Computed values

Ga$_{4}$Al$_{4}$As$_{6}$BiSb (space group No. 6) / OFR2 (remark: doubtful: it includes the strain energy of another functional's geometry) / E$_{mix}$ (ref. Ga$_{2}$Al$_{2}$As$_{3}$Sb and Ga$_{2}$Al$_{2}$As$_{3}$Bi, both R3m) 0.998 meV per atom
TaNbMo2C3 (space group R3m), neutral Nb vacancy, 28-atom cell / r2SCAN meta-GGA / electronic density of states near the Fermi level (within about 0.4 eV) 0.386 states/eV per atom
Cr4Al (space group I4/m), (110) surface, 18.1 Å film / DFT (PBEsol) / average distance from each atom to its closest neighbor 2.380 Å / film thickness (nucleus to nucleus) 17.06 Å / minimum atomic pair distance r$_{min}$ 2.116 Å
Cd$_{2}$HgS$_{2}$Se (space group No. 44) / r2SCAN meta-GGA / harmonic mean of the directional hole effective masses 0.219 m0
barium bismuth sulfide (Ba$_{4}$Bi$_{2}$S) (space group No. 12) / DFT (PBEsol) / Hill shear modulus 14.89 GPa / Hill Young's modulus E$_{H}$ 37.70 GPa / polycrystalline Poisson's ratio ν (Hill average) 0.266 / v$_{L}$ (polycrystal) 2.778 km s⁻¹ / polycrystalline shear wave velocity 1.568 km s⁻¹
ζ-diniobium pentoxide / r2SCAN50 / calculated max. energy gap near E$_{F}$ 7.354 eV / calculated energy gap between occupied and unoccupied states 7.354 eV [observed: Nb2O5 (orthorhombic T-phase, Pbam): band gap 3.42 eV (powder, UV-vis spectroscopy)]
Fe-Co compound Fe$_{5}$Co$_{3}$ (space group No. 229) / TM / electronic density of states near the Fermi level (within about 0.4 eV) 0.493 states/eV per atom / near-E$_{F}$ spin polarization -29.55 % / largest atomic spin magnetic moment 2.699 μB
AgInSeTe (space group No. 160), arsenic replacing tellurium (AsTe), on 1 of 7 sublattice sites / vdW-DF-cx / electronic density of states near the Fermi level (within about 0.4 eV) 0.279 states/eV per atom